First-principles data

compound & symmetry & system & method & remark & cell volume per atom [Å3/atom] & expt. \\
\hline
ZrSn2O6 & P-31m & - & DFT-r2SCAN & - & 12.3 & - \\
Cr$_{3}$Ni$_{5}$ & Cmmm, #65 & - & PET-OMat-S (machine-learned potential) & - & 11.2 & - \\
Hf$_{3}$VFe$_{8}$ & R3m, #160 & - & DFT-r2SCAN & doubtful & 14.1 & - \\
Cs$_{2}$LiMnCl$_{6}$ & Fm$\bar{3}$m, #225 & - & TPSS & - & 26.5 & - \\
Cs$_{2}$UO$_{4}$ & I4/mmm, #139 & - & r²SCAN+D3(BJ) & - & 20.4 & - \\
C$_{28}$H$_{24}$N$_{2}$O$_{4}$Se$_{4}$ & P$\bar{1}$, #2 & - & r²SCAN+D3(BJ) & - & 10.5 & - \\
ZrMn3Pd12 & P4/mmm & - & DFT-r2SCAN & - & 15.2 & - \\
Pb$_{3}$Si$_{3}$N$_{8}$ & P$\bar{6}$, #174 & - & DFT-HSE06 & - & 13.7 & - \\
WAlO$_{4}$ & Cmmm, #65 & +0.75% biaxial strain in the (001) plane & DFT-r2SCAN & - & 10.0 & unstrained WAlO4 (C2/m): volume = 9.78 Å³/atom (diffraction) \\
FeCoPd & Pnma, #62 & - & DFT-PBEsol & - & 12.3 & - \\
Fe$_{2}$P$_{2}$O$_{7}$ & P2$_{1}$/c, #14 & - & PET-OMat-S (machine-learned potential) & - & 11.5 & volume = 10.37 Å³/atom (296 K, diffraction) \\
Na$_{2}$ScBiSe$_{2}$S$_{2}$ & P2/m, #10 & +1.5% biaxial strain in the (001) plane & DFT-r2SCAN & - & 24.0 & - \\
Zr6Co4AgAu & I4/mmm & +1% uniaxial strain along [001] & PET-MAD-S 1.6 (machine-learned potential) & - & 17.2 & - \\
C14H20MnN2O10 & P-1 & - & vdW-DF2 & - & 9.4 & volume = 9.37 Å³/atom (295 K, diffraction) \\
Sn$_{3}$Mg$_{2}$Se$_{2}$Te$_{3}$ & Immm, #71 & - & DFT-r2SCAN & - & 28.1 & - \\
La$_{2}$Zn$_{5}$Al$_{3}$ & P$\bar{4}$m2, #115 & - & DFT (LDA) & - & 18.8 & - \\
RuNiCu$_{3}$Al$_{5}$ & P4mm, #99 & - & DFT-PBEsol & - & 12.7 & - \\
Al3S4 & C2/m & - & DFT-r2SCAN & - & 17.6 & - \\
Ti2Ru & P-3m1 & - & DFT-PBEsol & - & 14.7 & - \\
Co$_{2}$PtPdSi$_{2}$ & P$\bar{4}$m2, #115 & - & DFT (LDA) & - & 13.2 & - \\
BaTiRuO$_{6}$ & P$\bar{3}$1m, #162 & at 3 GPa & DFT-r2SCAN & - & 14.1 & - \\
SnSiO3 & Cmcm & - & SevenNet-l3i5 (machine-learned potential) & - & 12.1 & - \\
Hf$_{2}$ZrPbO$_{8}$ & P$\bar{4}$2m, #111 & - & PET-OMat-S (machine-learned potential) & - & 11.7 & - \\
FrAg2CuTe2 & C2/m & - & GAM & doubtful: it relaxed to a cell whose proportions differ from the given one's by over 8% & 42.0 & - \\
CsRb$_{2}$ReO$_{4}$ & I$\bar{4}$, #82 & - & PBEsol+U & - & 21.6 & - \\
Mg2ZnBN3 & P63/mmc & - & DFT-PBEsol & - & 12.1 & - \\
YScSe$_{2}$O$_{6}$F$_{2}$ & Pm, #6 & +1.6% biaxial strain in the (010) plane & DFT-r2SCAN & - & 16.0 & - \\
SrGeP2O8 & C2/m & +2.4% biaxial strain in the (001) plane & vdW-DF2 & - & 13.5 & unstrained SrGeP2O8 (C2/c): volume = 12.17 Å³/atom (293 K, diffraction) \\
MoIr$_{3}$ & P6$_{3}$/mmc, #194 & +3% uniaxial strain along [1-100] & revTPSS & - & 14.5 & unstrained MoIr3 (P63/mmc): volume = 14.29 Å³/atom (diffraction) \\
In$_{2}$Ga$_{2}$AlSb$_{5}$ & C222, #21 & - & DFT-HSE06 & - & 31.3 & - \\
Cr$_{8}$Ru & I4/mmm, #139 & -1.5% biaxial strain in the (001) plane & DFT-r2SCAN & - & 11.3 & - \\
VSn$_{2}$Se$_{6}$ & C2/m, #12 & +2% uniaxial strain along [010] & r²SCAN+D3(BJ) & - & 24.3 & - \\